| Compound | Space group | System | Functional | Remark | Result | experiment |
|---|---|---|---|---|---|---|
| BaAg3In4 | P4/mmm | Ba-site Cs (Cs_Ba), on 1 of 4 sublattice sites | MACE-MPA-0 (machine-learned potential) | - | substitution energy 1.6 eV | - |
| Cu3SnSb | P21/m | - | r2SCAN | - | bulk modulus 95 GPa | - |
| NbCu2(11-20) | P6/mmm | 8.5 Å thick film | PBEsol | - | density of states within about 0.2 eV of the Fermi level 0.890 states/eV per atom | - |
| Cu4Ga3AlO8 | P2/m | neutral Ga vacancy (V_Ga) (site 1 of 3), 32-atom host supercell | DD-r2SCANH | - | calculated widest gap near the Fermi level 1.260 eV; calculated gap between filled and empty levels 0.000 eV; net spin moment of the cell 3 μB; largest spin moment on one atom 0.282 μB | - |
| Sn3GeSSe7 | Cm | Se-site Sb (Sb_Se) (site 6 of 7), on 1 of 21 sublattice sites | r2SCAN+D3(BJ)-ATM | - | substitution energy 1.9 eV | - |
| LaAg5 | F-43m | neutral La-on-Ag antisite (16-fold site), 24-atom cell | r2SCAN+D4 | - | density of states within about 0.4 eV of the Fermi level 0.552 states/eV per atom | - |
| RbNaTlBi(11-20) | R3m | 10.6 Å thick film | TM | - | electron affinity 2.4 eV | - |
| CdB2GeO6 | R-3 | B-site Be (Be_B), on 1 of 8 sublattice sites | revTPSS | - | net spin moment of the cell 0.999 μB; largest spin moment on one atom 0.170 μB | - |
| GaAl2P2Sb | Cm | - | r2SCAN-L | - | mean electron effective mass 0.25 m_e | - |
| PbGe2Br6 | R-3m | neutral Br vacancy (V_Br) (site 1 of 3), 36-atom host supercell | LDA | doubtful: the moment doesn't fit the electron count, so bands are partly filled on this k-mesh | calculated widest gap near the Fermi level 0.838 eV; calculated gap between filled and empty levels 0.000 eV | - |
| Au2Sn2Sb | Cmc21 | (010) surface, 18.8 Å film | HSE12s | - | calculated band gap 0.0 eV | - |
| ZnMoO4 (zinc molybdate) | P21/c | - | r2SCAN | - | volume 26 Å³/atom | ZnMoO4 (P-1): volume 14.27 Å³/atom (diffraction) |
| Zr6AlGa2N3 | C2/m | - | PBEsol | - | bulk modulus 150 GPa | - |
| Sc3GeTe2 | C2/c | (010) surface, 12.0 Å film | PBEsol | - | work function 3.7 eV | - |
| SiO2 (silica) | P1 | Si-site Mg (Mg_Si) (site 2 of 4), on 1 of 8 sublattice sites | r2SCAN | - | net spin moment of the cell 2 μB; largest spin moment on one atom 0.617 μB; median energy of the optical transitions 8.992 eV | - |
| galena (lead sulfide) | - | Pb-site Ir (Ir_Pb), on 1 of 16 sublattice sites | HSE06 | - | calculated gap between filled and empty levels 0.000 eV; largest spin moment on one atom 0.278 μB | - |
| RuNiCuAl2(100) | I4mm | 7.4 Å thick film | r2SCAN | - | surface energy 2.5 J/m2 | - |
| GeSiN2O | Cc | Si-site Ga (Ga_Si), 25% Ga doping | TASK | - | net spin moment of the cell 1 μB; largest spin moment on one atom 0.282 μB | - |
| Sc4PdIn3 | - | (110)-oriented slab, slab thickness of about 9 Å, indexed in the ordered cell, In atoms nearest the surface replaced with Tl | PBEsol | - | work function 3.8 eV | - |
| FeNiSe4 | C2/m | two-dimensional structure, 2 monolayers | rMS-RPBEl | - | work function 5.1 eV | - |
| Al7P6As | Imm2 | Si substituting for Al (site 1 of 4), 1 in 14 | HSE06 | doubtful: it includes the strain energy of another functional's geometry | substitution energy 2.1 eV | - |
| Li2MnBr4 | Cmmm | - | DSH | - | calculated widest gap near the Fermi level 6.350 eV; calculated gap between filled and empty levels 6.350 eV; largest spin moment on one atom 4.753 μB | - |
| Ba3Sr3Ta2N6 | Pm | - | PBEsol | - | mean electron effective mass 0.73 m_e | - |
| Pt2S2SeTe | Cm | neutral Cu interstitial (Cu_i), 36-atom cell, chemical potentials of the pure elements | PET-OMat-S (machine-learned potential) | doubtful: it includes the strain energy of another functional's geometry | formation energy 1.2 eV | - |
| MgTiTa2O8 | C2 | Ti-site Nb (Nb_Ti), on 1 of 4 sublattice sites | DD-RSH-CAM | doubtful: differences from other cells or methods may come from unequal k-meshes, smearings or other settings | largest spin moment on one atom 0.532 μB | - |
| CaSn4Se6 | - | (100)-oriented slab, slab thickness of about 9 Å, indexed in the ordered cell, Se atoms nearest the surface replaced with S | HSE06 | - | work function 4.9 eV | - |
| Mg6AuGa(100) | I4/mmm | 7.4 Å thick film | PBEsol | - | surface energy 0.7 J/m2 | - |
| Rb3Na6SbAs2O12 | I222 | - | LAK | doubtful: it includes the strain energy of another functional's geometry | energy of mixing from RbNa2SbO4 and RbNa2AsO4 in the I-42m structure 3.481 meV/atom | - |
| W3MoCrN5 | P3m1 | - | SG4 | - | density of states within about 0.4 eV of the Fermi level 0.622 states/eV per atom | - |
| Pd2Ni3GeSi3 | Amm2 | neutral Ge vacancy (V_Ge), 36-atom host supercell | PBEsol | - | density of states within about 0.4 eV of the Fermi level 0.374 states/eV per atom | - |
| Hg3SSe2 | Cc | - | B3PW91 | doubtful: the run may have ended in a false, metastable or unconverged electronic or spin state | calculated band gap 0.5 eV | - |
| Ti3Pd4Sb4 | I-42m | - | r2SCAN | - | formation energy -0.7 eV/atom | - |